Computed values

Sr2NiO3I in P4/nmm by PET-OMat-S (machine-learned potential) -> lowest optical phonon at the zone centre (negative if imaginary) 29.49 cm⁻¹
Mo6Ni7 in R-3m, +2% uniaxial strain along [1-100] by EAM (force field) -> energy relative to the unstrained cell 3.830 meV/atom, uniaxial stress, positive in tension 4.582 GPa
MnNiGe in P63/mmc by PBEsol+SOC -> density of states within about 0.2 eV of the Fermi level 0.666 states/eV per atom, largest spin moment on one atom 2.585 μB, largest orbital moment on one atom, in size 0.012 μB
1T-vanadium(IV) sulfide by r²SCAN+D3(BJ) -> lattice constant a 3.176 Å, lattice constant c 5.778 Å, density 3.785 g/cm³, mean distance to the nearest neighbour 2.335 Å, shortest distance from S to its first shell of neighbours 2.335 Å, longest distance from S to its first shell of neighbours 2.335 Å [observed: a = 3.231, c = 5.709 Å (powder, 5 K, synchrotron X-ray diffraction)]